Calculated properties

Formula; Symmetry; Case; Functional; Result; lab value
orthorhombic SrCuMn2O6; Cmmm, no. 65; -; r²SCAN+U; "largest atom-resolved magnetic moment 2.62 μ_B; μ_0M_s 0.54 T; energy by which FM order is favored over the best competing order -26 meV per magnetic atom"; -
monoclinic MgBeSi2N4; Pc, no. 7; -; PBE; total magnetic moment per atom 0.0 μ_B/atom; -
rhombohedral Sr3ScP3; R3c, no. 161; -; HSE06; theoretical minimum vertical gap between the valence and conduction bands 1.85 eV; -
monoclinic CsCrP2S7; C2, no. 5; -; r2SCAN; theoretical electronic band gap 2.2 eV; -
tetragonal Ca122; I4/mmm, no. 139; -; r²SCAN+rVV10; E_form -0.6 eV per atom; -
RbAlH2; Cmcm; -; r2SCAN; total magnetic moment per atom 0.0 μ_B/atom; -
orthorhombic ZrPtSi; Pnma, no. 62; -; r2SCAN; "mass per unit volume 10.64 g/cc; E_coh per atom 6.58 eV per atom; DOS(E_F) 0.09 per eV per atom"; -
tetragonal NaPaF6; P42/m, no. 84; -; r2SCAN; theoretical electronic band gap 4.8 eV; -
tetragonal thorium oxytelluride; P4/nmm, no. 129; -; r2SCAN; "mass per unit volume 8.52 g/cc; decomposition energy (negative if stable) -92 meV/atom; E_coh per atom 6.58 eV per atom"; density = 9.72 g/cm³ (PbFCl type, X-ray density, X-ray diffraction)
tetragonal iron monoaluminide; P4/mmm, no. 123; double counting: fixed, kelvin: 600; PBEsol+DMFT at 600 K with a fixed double counting, paramagnetic; "PM-state E_gap (DMFT) 0.0 eV; DMFT mass enhancement 2.2; coefficient of the T-linear electronic heat capacity per formula unit in DMFT 15.8 mJ/(mol K²); maximum persistent local magnetic moment along one axis in the paramagnetic state (DMFT) 0.9 μ_B; highest DMFT-calculated instantaneous local moment along the quantization axis 1.88 μ_B"; FeAl (Pm-3m): band gap = 0 eV (metallic, no gap)
rhombohedral Ti2PTe2; R-3m, no. 166; -; PBE; "mass per unit volume 5.43 g/cc; decomposition energy (negative if stable) -22 meV/atom; E_coh per atom 4.70 eV per atom; DOS(E_F) 0.47 per eV per atom"; -
orthorhombic TiSi2O6; Fdd2, no. 43; -; r2SCAN; V/N 17 Å³/atom; -
cubic Ra2GdWO6; Fm-3m, no. 225; -; r²SCAN+U; V/N 16 Å³/atom; -
rhombohedral VBO4; R-3, no. 148; -; HSE06; theoretical electronic band gap 4.4 eV; -
orthorhombic CdS2; Pnnm, no. 58; -; r2SCAN; total magnetic moment per atom 0.0 μ_B/atom; -
tetragonal Mg2SiS4; I-4, no. 82; -; r²SCAN+rVV10; "mass per unit volume 2.22 g/cc; decomposition energy (negative if stable) 105 meV/atom; E_coh per atom 4.20 eV per atom"; -
monoclinic Li3B4N5; Cm, no. 8; -; r2SCAN; total magnetic moment per atom 0.0 μ_B/atom; -
monoclinic KSbSe2; P2/c, no. 13; -; PBE; total magnetic moment per atom 0.0 μ_B/atom; -
orthorhombic lead hydroxide; Fdd2, no. 43; -; HSE06; theoretical minimum vertical gap between the valence and conduction bands 4.71 eV; -
cubic ZrNbF6; Fm-3m, no. 225; -; r2SCAN; total magnetic moment per atom 0.0 μ_B/atom; -
trigonal KNaPbCl6; P-31c, no. 163; -; r²SCAN+rVV10; E_form -1.5 eV per atom; -
monoclinic Na4LiF5; C2/m, no. 12; -; PBE; theoretical electronic band gap 6.4 eV; -
tetragonal Sc5Ga3; I4/mcm, no. 140; non-spin-polarized; r2SCAN; V/N 20 Å³/atom; -
tetragonal Rh13Cu2; I4/mmm, no. 139; -; r2SCAN; "mass per unit volume 12.05 g/cc; decomposition energy (negative if stable) 9 meV/atom; E_coh per atom 5.21 eV per atom; DOS(E_F) 1.10 per eV per atom"; -
monoclinic La2Lu4O9; C2/m, no. 12; -; HSE06; E_form -3.5 eV per atom; -
cubic LaNiB; P213, no. 198; -; PBE; E_form -0.3 eV per atom; -
Na3Ni4O8; P1; -; r²SCAN+U; E_form -1.3 eV per atom; -
Na4Ba5Pd5; Pm; -; PBEsol; "mass per unit volume 4.79 g/cc; DOS(E_F) 0.43 per eV per atom"; -
rhombohedral Zn4FeScO7; R3m, no. 160; -; r²SCAN+U; theoretical electronic band gap 1.9 eV; -
triclinic CaMnCo3B4; P-1, no. 2; -; r2SCAN; "modulus of rigidity (G) 126 GPa; Young's modulus of elasticity 309 GPa"; -
vacancy-ordered double perovskite cesium platinum iodide; -; -; r2SCAN; E_form -1.0 eV per atom; -
tetragonal K4Hg3O4; P4/mmm, no. 123; -; r²SCAN+rVV10; E_form -1.1 eV per atom; -